Simulation summary

fluorite-type YH2 by rev-vdW-DF2 -> average volume per atom 12 A^3/atom [experiment: volume 12.02 Å³/atom (diffraction)]
zinc-blende HgSe by DFT-LDA (remark: without LO-TO splitting) -> highest-frequency Γ mode without LO–TO splitting 132 cm-1 [experiment: highest zone-centre phonon 133 cm⁻¹ (90 K, Raman scattering)]
orthorhombic Ba3GeS5 [#62] by r2SCAN-L -> formation energy -1.8 eV atom⁻¹
blythite (Mn5Si3O12) by r2SCAN0 -> effective isotropic shear modulus μ 64.4 GPa, polycrystalline Young's modulus E 171 GPa, isotropic Poisson's ratio 0.327
cubic ScPd [#221] by revPBE -> a 3.339 Å [experiment: a = 3.283 Å (CsCl type)]
RbSn2Br5 [I4/mcm] by vdW-DF-cx -> formation energy -1.1 eV atom⁻¹
orthorhombic In4Se3 [#58] by optB88-vdW -> formation energy -0.5 eV atom⁻¹
Na2Ti2As2O [I4/mmm] by SCAN -> calculated VBM–CBM gap 0.2 eV
strontianite (SrCO3) by r2SCAN+rVV10, Reuss's bound, as under hydrostatic pressure -> compression modulus 65 GPa [experiment: bulk modulus 59 GPa (strontianite (aragonite type), single crystal, 298 K, adiabatic, aggregate from single-crystal stiffnesses, Brillouin spectroscopy)]
orthorhombic La2ZrS5 [#62] by HSE06+D3 -> formation energy -2.4 eV atom⁻¹
rhombohedral Li2WO4 [#148] by rVV10 -> average volume per atom 14 A^3/atom [experiment: volume 13.61 Å³/atom (diffraction)]
inverse spinel Fe2TiO4 [#74] by vdW-DF3-opt2 (remark: in the model cell's axes, which needn't be the real crystal's) -> elastic stiffness constant C11 214 GPa, elastic stiffness constant C12 126 GPa, elastic stiffness constant C13 140 GPa, elastic stiffness constant C33 224 GPa, elastic stiffness constant C44 45.3 GPa, elastic stiffness constant C66 28.9 GPa
C15 ZrCo2 by r2SCAN+D3 -> average volume per atom 14 A^3/atom [experiment: volume 13.89 Å³/atom (diffraction)]
PbCuAsS3 [Pmn21] by r2SCAN meta-GGA -> calculated minimum direct band gap 1.08 eV [experiment: band gap 1.33 eV (295 K)]
L21 Ru2HfSn by vdW-DF-cx -> formation energy -0.6 eV atom⁻¹
cubic CaTiO3 by HSEsol -> calculated VBM–CBM gap 3.4 eV [experiment: CaTiO3 (Pnma): band gap 3.6 eV (approximate)]
orthorhombic PbVO3Cl [#62], on the r2SCAN+rVV10 structure by DD-r2SCANH with spin-orbit coupling -> calculated minimum direct band gap 3.79 eV [experiment: band gap 2.25 eV (powder, diffuse reflectance)]
Y5Sn3 [P63/mcm] by HSE06 hybrid DFT -> a 8.941 Å, lattice parameter c 6.578 Å [experiment: a = 8.902, c = 6.536 Å (precipitate in Ti alloy)]
monoclinic Bi3O4Cl [#15] by r2SCAN+rVV10, corrected for spin-orbit coupling -> formation energy -1.3 eV atom⁻¹
TlSe-type TlS by AM05 -> average volume per atom 26 A^3/atom [experiment: volume 25.76 Å³/atom (diffraction)]
rock-salt CrN [Fm-3m] by DFT (PBEsol) -> calculated VBM–CBM gap 0.0 eV
cubic C [#227] by OFR2 -> transverse optical phonon frequency at the Γ point 1298 cm-1, LO(Γ) frequency 1298 cm-1 [experiment: zone-centre TO phonon 1333 cm⁻¹ (diamond, natural diamond, Raman), zone-centre LO phonon 1331 cm⁻¹ (diamond, degenerate with TO, Raman)]
chalcopyrite ZnSnP2 by r2SCAN+D4 -> effective isotropic shear modulus μ 44.1 GPa, polycrystalline Young's modulus E 111 GPa, isotropic Poisson's ratio 0.256, elastic stiffness constant C11 114 GPa, elastic stiffness constant C12 56.0 GPa, elastic stiffness constant C13 56.3 GPa
orthorhombic YCu2 [#74] by DFT (PBEsol) -> a 4.223 Å, b 6.737 Å, lattice parameter c 7.227 Å [experiment: a = 4.308, b = 6.891, c = 7.303 Å (diffraction, on the paper's own axes)]